Computed values

crystal	symmetry	case	experimental value	theory	remark	result
BaSrHf2O6	Cmmm	-	-	r2SCAN	-	volume 14.2 Å³ per atom
KCoO2	Cmme	(001) in-plane biaxial strain of +3%	unstrained KCoO2 (P4/nmm): volume 14.36 Å³/atom (diffraction)	LDA	-	volume 13.6 Å³ per atom
CuCl	Fm-3m	-	CuCl (P63mc): volume 21.25 Å³/atom (diffraction)	PBEsol	-	volume 15.7 Å³ per atom
MnLi3	P4/mmm	-	-	PBE	-	density 1.879 g/cm³; mean distance to the nearest neighbour 2.776 Å; lattice constant a 4.911 Å; lattice constant c 2.776 Å; mean distance from the Li site to its 12 nearest neighbours 2.922 Å
MgSn3O4	P4mm	-	-	PBE+D3(BJ)	-	mean electron effective mass 0.43 electron masses
In3AlP2As2	Cm	(100) in-plane biaxial strain of +4.5%	-	HSE06@PBE	doubtful: the step to a band edge, which was taken from another method's bands, may not hold here	calculated smallest direct gap 0.596 eV
RuCo4Ni2	Cm	+1.6% biaxial strain in the (010) plane	-	PET-OMat-S (machine-learned potential)	-	energy relative to the unstrained cell 6.554 meV/atom; mean in-plane stress, positive in tension 5.719 GPa
LaGa2	P6/mmm	using the YGa2 cell parameters	-	MACE-MPA-0 (machine-learned potential)	-	bulk modulus 88 GPa